[r²SCAN] Hf2Sn in Pnma, (210) surface: surface energy = 1.52 J/m²
[r²SCAN+rVV10] In2P2Se3S5 in P21, (001) surface (remark: about 0.4 eV less on a face of like energy): semilocal ionisation energy = 6.58 eV, semilocal electron affinity = 4.37 eV
[HSE] CdIn4P4Se in R3m, #160: computed band gap = 1.25 eV
[r²SCAN+rVV10] AgInOF2 in Pnma, #62: shear modulus = 33 GPa, Young's modulus = 90 GPa
[r²SCAN] TlLaSi2O6 in C2/c, #15: energy of formation = -2.89 eV per atom
[the study of a defect (r²SCAN, against HSE06's band edges, with one trapped carrier's self-interaction removed)] RbGaO2 in I-42d, #122, magnesium replacing gallium (MgGa): defect's formation energy in mid-gap, under the growth that favours it = 0.45 eV
[r²SCAN] Ca2Ge in Pnma: density = 3.04 g/cm³, energy above competing phases = -74 meV/atom, cohesive energy = 3.41 eV/atom
[r²SCAN+rVV10] Ba2PtGe3 in P-62m, no spin: energy of formation = -0.70 eV per atom
[r²SCAN] Tl2HfF6 in C2/m: computed band gap = 4.84 eV
[r²SCAN+rVV10] elpasolite Cs2LiLuCl6: net moment = 0.00 μB per atom
[r²SCAN] K2Ni3S4 in Fmmm, #69: volume = 20.9 Å³ per atom [experimental value: K2Ni3S4 (Fddd): volume = 20.80 Å³/atom (diffraction)]
[HSE06+D3] Bi2SnBr2 in R-3m, #166: volume = 33.6 Å³ per atom
[r²SCAN] CuAl2PN4 in I-42m: volume = 9.9 Å³ per atom
[HSEsol] Al31Bi2Sb15As16 in C2, #5: volume = 25.8 Å³ per atom
[r²SCAN] D024 HfPt3: energy of formation = -1.15 eV per atom [experimental value: formation enthalpy = -513 kJ/mol (298 K)]
[RPBE] Pd2GaSn3(0001) slab in R-3m, #166, slab: large: adsorption energy of C by RPBE = 4.53 eV, adsorption energy of CH3 by RPBE = 0.89 eV, adsorption energy of C less that of CH3 by RPBE = 3.64 eV